Computed values

Compound  Symmetry  System  Functional  Result  observed
MgSnBr$_{6}$  R$\bar{3}$  (0001) in-plane biaxial strain of +1.5%  r2SCAN+D3(BJ)  theoretical direct band gap 1.615 eV  -
Sn$_{2}$PtS$_{3}$Se$_{3}$  P3m1  uniaxial strain ε = +1.2% along [0001]  HSE06+D3(BJ)  theoretical direct band gap 1.973 eV; E(ε) − E(0) 0.238 meV per atom; longitudinal stress in uniaxial tension (+) or compression (−) 0.366 GPa  -
hexagonal Ge$_{2}$Bi$_{2}$Te$_{5}$  P$\bar{3}$m1  -  HSE06  theoretical direct band gap 1.075 eV  -
Hg$_{2}$Zn$_{4}$S$_{5}$Se  R3m  -  TASK  theoretical direct band gap 1.643 eV  -
CaCdO2  R-3m  -  HSE06  theoretical direct band gap 3.838 eV; direction-averaged hole mass m$_{h}$ (harmonic mean) 0.785 m_e  Cd0.5Ca0.5O (alloy, Fm-3m): optical gap 2.83 eV
Cu$_{2}$HgTiSSe$_{3}$  Cm  -  CAM-B3LYP  theoretical direct band gap 3.872 eV  -
CdZn$_{2}$In$_{2}$O$_{6}$  R3m  -  r2SCAN+D3(BJ)-ATM  theoretical direct band gap 0.949 eV  -
Pb$_{5}$SnS$_{2}$Te$_{4}$  Pm  (100) in-plane biaxial strain of -3.6%  optB88-vdW  theoretical direct band gap 0.383 eV  -